Simulation summary

DFT (PBEsol) predicts that SnCd2Se3S in #8 has a volume of 28 Å³/atom. PET-OMat-S (machine-learned potential) gives Ni3Cu3Sn2 in Pmmm a volume of 14 Å³/atom. BEEF-vdW gives Hg3MgTe4 in #215 a volume of 37 Å³/atom. DFT (PBEsol) gives Al7Co in #225 a volume of 15 Å³/atom. HSE12 gives Ga2Pd4Mg3 in #164 a volume of 16 Å³/atom. HSE06 hybrid DFT gives SnTi2PbO6 in #38 (-1.5% uniaxial deformation along [100]) a volume of 14 Å³/atom. SevenNet-0 (machine-learned potential) gives Sn3Pd in #64 (biaxial ε∥ = -0.5%, (001) plane) a volume of 24 Å³/atom. As measured, unstrained Sn3Pd (Cmce) has a volume of 22.60 Å³/atom (diffraction). MACE-MPA-0+D3(BJ) (machine-learned potential) predicts that C4H4FN3O in P21/c (at 2 GPa) (remark: doubtful: it relaxed to a cell whose proportions differ from the given one's by over 8%) has a volume of 9 Å³/atom. As measured, C4H4FN3O (P21/c) at ambient pressure has a volume of 9.46 Å³/atom (150 K, diffraction). r2SCAN+rVV10 gives NbMoTe4 in P-3m1 (+1% biaxial strain in the (0001) plane) a volume of 27 Å³/atom. r2SCAN meta-GGA predicts that Ir9CrSc2 in #123 has a volume of 15 Å³/atom. r2SCAN meta-GGA gives TaCu2LiSeS3 in #5 a volume of 23 Å³/atom. DFT (PBEsol) predicts that PbGe3 in #115 (biaxial ε∥ = +0.5%, (110) plane) has a volume of 27 Å³/atom.